(110)-oriented zinc-blende SiGe surface (space group F4̄3m), 3.9 Å film, hydrogen-capped by hybrid DFT (HSE06) → calculated band gap 2.92 eV [observed: Si0.5Ge0.5 (alloy, amorphous): optical gap = 1.43 eV (film, hydrogenated a-Si,Ge:H, about 50 at.% Ge, magnetron sputtered, Tauc plot)]
WMoSe₄ (space group Pmma), ultrathin sheet, 1 layer by r2SCAN+rVV10 → cleaving energy 0.36 J m-2
(010)-oriented MgCd₃O₄ surface (space group Amm2), 12.9 Å film by DFT (PBEsol) → ionization potential 5.56 eV
B₂NP (space group P3m1) by HSE06@PBE → calculated largest spacing between adjacent energy levels near the Fermi level 1.274 eV, calculated occupied-unoccupied gap 1.274 eV
(112̄0)-oriented ZnSiN₂ surface (space group P3m1), 7.6 Å film by optB88-vdW → ionization potential 5.43 eV
TiMoSi2 (space group Pmn21) by SevenNet-l3i5 (machine-learned potential) → G_VRH 62.94 GPa, Hill Young's modulus EH 168.0 GPa
InAl₃O₆ (space group R3) by DFT (PBEsol) (remark: doubtful) → direction-averaged hole mass mh (harmonic mean) 2.141 m_e
Mo₄Se₃STe₄, ultrathin sheet by DFT (PBE) (remark: doubtful) → ionization potential 4.74 eV
Sc₂InN₃ (space group P2₁/m), neutral vacancy on the indium sublattice, 24-atom cell by DFT (PBEsol) → average outward breathing displacement of the defect's nearest neighbours 0.092 Å, maximum displacement of a host atom from its unrelaxed position 0.110 Å
In3GaSc2N6 (space group Cm) by MACE-MPA-0 (machine-learned potential) → θD from elastic constants 403.3 K
Ga6N5As (space group P3m1) by revPBE (remark: doubtful: the average over energy may be far from the value at the Fermi level itself, and can even change the other way) → N(E) within ~0.4 eV of EF 0.122 states/eV per atom
Al₃InP₄ (space group P4̄3m), neutral indium antisite on the phosphorus site, 32-atom cell, from the pure elements by PET-OMat-S (machine-learned potential) → ΔEf 3.54 eV
(100)-oriented HfCoNiSi₂ surface (space group P4/nmm), 7.4 Å film by DFT (LDA) → N(E) within ~0.2 eV of EF 0.768 states/eV per atom
HfZrGe2O8 (space group I-4m2) by MACE-MPA-0 (machine-learned potential) → mean atomic volume 12.0 A^3/atom
In2Ga3P5 (space group R3m) by PET-OMat-S (machine-learned potential) → mean atomic volume 23.1 A^3/atom
Sn₄Ge₃ (space group C2/m) by DFT (PBEsol) → mean atomic volume 24.0 A^3/atom
Al₂PAs (space group R3m) by HSE06+D3(BJ) → calculated band gap 2.12 eV
SnO2 (space group P3121), Ga substituting for Sn, 11.1% Ga by hybrid DFT (HSE06) → calculated largest spacing between adjacent energy levels near the Fermi level 2.444 eV, calculated occupied-unoccupied gap 0.589 eV, total magnetic moment per cell 1 μ_B, maximum atom-resolved spin moment 0.317 μ_B [observed: undoped SnO2 (P42/mnm): band gap = 3.6 eV (300 K, optical)]
Fe₂SeO₆ (space group P4₂/mnm) by SevenNet-0 (machine-learned potential) (remark: not the ground state) → single-crystal elastic constant C44 80.67 GPa, highest zone-center phonon frequency of the computed cell 744.6 cm^-1, ν_VRH 0.273, polycrystalline P-wave velocity 7.404 km s⁻¹, polycrystalline transverse sound velocity 4.135 km s⁻¹, θD from elastic constants 629.0 K
Ni₃S₄ (space group I4₁/amd), neutral nickel antisite on the sulfur site, 28-atom cell, Ni-rich by r2SCAN+rVV10 → ΔEf 1.43 eV
In₄GaSb₅ (space group R3m), neutral native gallium interstitial, 30-atom cell by DFT (PBEsol) → maximum displacement of a host atom from its unrelaxed position 2.676 Å
Sc₃Ta₃Al₂N₂ (space group Amm2), zinc-on-aluminum substitution (11-fold site), 1 in 6 by DFT (PBEsol) → unit-cell edge length a 8.611 Å, b-axis length 3.236 Å, length of lattice vector c 10.98 Å, average bond length at the dopant site (11 nearest neighbors) 2.940 Å, relative variation of the volume per atom -0.421 %
(001)-oriented CsBSe₃ surface (space group P2₁/c), 12.2 Å film by DFT (PBE) → ionization potential 4.50 eV
Mn3S2Se (space group Immm), (010) surface, 7.3 Å film by DFT (LDA) → mean distance to the closest neighbouring atom 2.321 Å, film thickness measured between the outermost atomic centers 5.021 Å, shortest interatomic contact 2.183 Å